tetragonal manganese gallium nitride [P4/mmm, no. 123], biaxially strained by +3% in the (001) plane, cell otherwise fixed
functional: DFT-PBEsol
remark: not the ground state
total magnetic moment per atom: 0.00 Bohr magnetons per atom

orthorhombic Ce4Se3O4 [Amm2, no. 38], in the La4Se3O4 lattice
functional: DFT-PBEsol
total magnetic moment per atom: 0.36 Bohr magnetons per atom

orthorhombic PdFe3 [Cmmm, no. 65]
functional: DFT-PBEsol
total magnetic moment per atom: 2.08 Bohr magnetons per atom

monoclinic Sr2ZrRuO6 [C2/m, no. 12]
functional: DFT-PBEsol
total magnetic moment per atom: 0.20 Bohr magnetons per atom

rhombohedral Ag3Ni3CrO8 [R-3m, no. 166]
functional: PBE+U
total magnetic moment per atom: 0.33 Bohr magnetons per atom

L10 iron palladium [P4/mmm, no. 123]
functional: DFT (LDA)
total magnetic moment per atom: 1.60 Bohr magnetons per atom
observed: FePd (alloy, Fm-3m): saturation moment per atom = 1.685 μB (magnetic induction)

CoNbMo2O10 [P4mm]
functional: optB88-vdW
total magnetic moment per atom: 0.29 Bohr magnetons per atom

MnBi2Te4, two-dimensional structure
functional: DFT-PBEsol
total magnetic moment per atom: 0.71 Bohr magnetons per atom

tetragonal LiFeF4 [I41/amd, no. 141], 5 GPa
functional: mBJ
remark: not the ground state
total magnetic moment per atom: 0.83 Bohr magnetons per atom

orthorhombic AuNi2 [Immm, no. 71], in the PtNi2 lattice
functional: DFT-PBEsol
total magnetic moment per atom: 0.31 Bohr magnetons per atom

trigonal MnVAsP [P3m1, no. 156]
functional: WC
total magnetic moment per atom: 0.39 Bohr magnetons per atom

VS2 [P-3m1], on the lattice of HfS2
functional: DFT-PBE
total magnetic moment per atom: 0.34 Bohr magnetons per atom